rocksalt AgF in Fm3̄m (+2.25% biaxial strain in the (001) plane, other dimensions held) was studied in DFT (PBE), where its E(ε) − E(0) equals 5.352 meV per atom and its average in-plane normal stress (+ tensile, − compressive) equals 2.283 GPa.
Within PBE+SOC, rocksalt CV in Fm3̄m is found to have a DOS at the Fermi level of 0.535 states/eV per atom and an average Fermi velocity of 4.906 10⁵ m/s.
bromellite (BeO) was studied in DFT (PBEsol), where its calculated smallest direct gap equals 7.276 eV. In the lab, it shows a band gap of 10.2 eV (bromellite).
Within SevenNet-0 (machine-learned potential), tetragonal SiS2 in I-42d is found to have a volume per atom of 23 Å^3/atom. As measured, SiS2 (I-42d) has a volume of 21.34 Å³/atom (diffraction).
Within r2SCAN meta-GGA, Cu₃Sn in P6₃/mmc (-1.5% uniaxial strain along [1-100]) (remark: doubtful: the k-mesh, or the interpolation on it, may be too coarse) is found to have a c-axis lattice parameter of 4.250 angstrom.
Ti3Si in P42/n was studied in r2SCAN meta-GGA, where its density equals 4.391 g/cm³, its mean nearest-neighbor separation equals 2.565 angstrom, its unit-cell edge length a equals 10.13 angstrom, its c-axis lattice parameter equals 5.065 angstrom and its mean first-shell distance at the Ti site equals 2.915 angstrom. Experimentally, Ti3Si (P42/n) has a = 10.206, c = 5.069 Å (Ti3P type).
Within DFT-LDA, fcc Mg is found to have a transverse sound velocity v_t of the polycrystalline aggregate of 3.147 km s⁻¹ and a Debye characteristic temperature from elastic data of 375.8 K. In experiments on Mg (P63/mmc), the transverse speed of sound is 3050 m/s (mean value). In experiments on Mg (hcp, P63/mmc), the Debye temperature is 400 K.
Within DFT (PBE), BTa₂ in P3̄m1 (on the lattice of Ta2C) is found to have a D(E) averaged from about 0.2 eV below to about 0.2 eV above E_F of 0.661 states/eV per atom and an average Fermi velocity of 4.184 10⁵ m/s.
Within DFT (PBE), TlNaTiF6 in F-43m is found to have a frequency of the lowest Γ-point optical mode (negative values denote imaginary frequencies) of 58.68 cm-1 and an average ε_∞ of 2.435.
Cd2SeTe in P3m1 (+1.5% biaxial strain in the (0001) plane) was studied in bond-order (force field), where its E(ε) − E(0) equals 3.665 meV per atom and its average in-plane normal stress (+ tensile, − compressive) equals 1.230 GPa.
Within r2SCAN+rVV10, Si₄TiWZr₂ in Pmm2 is found to have a calculated VBM–CBM gap of 0.0 eV.
TiW₂ in Fmmm was studied in DFT (PBE), where its volume per atom equals 16 Å^3/atom.
AuCuSn2 in R3 was studied in r2SCAN meta-GGA, where its unit-cell edge length a equals 7.402 angstrom, its c-axis lattice parameter equals 15.83 angstrom, its density equals 9.906 g/cm³, its mean nearest-neighbor separation equals 2.651 angstrom, its distance from copper to the closest atom in its first coordination shell equals 2.512 angstrom and its maximum distance from Cu to its first-shell neighbors equals 2.889 angstrom.
Within HSE06@PBE, ordered Hf₀.₂₅Zr₀.₇₅O₂ in Pmm2 is found to have a calculated smallest direct gap of 6.240 eV.
HfN₂Nb in C2/m (+2.4% uniaxial strain along [100]) was studied in PET-OMat-S (machine-learned potential), where its volume per atom equals 11 Å^3/atom.
Within DFT (PBE), a sheet of MoReTe4 is found to have a mean nearest-neighbor separation of 2.707 angstrom, a thickness t measured between outermost atomic centres of 4.039 angstrom, a unit-cell edge length a of 3.415 angstrom, a b-axis length of 6.276 angstrom and a mean distance between the tellurium site and the 3 closest atoms of 2.751 angstrom.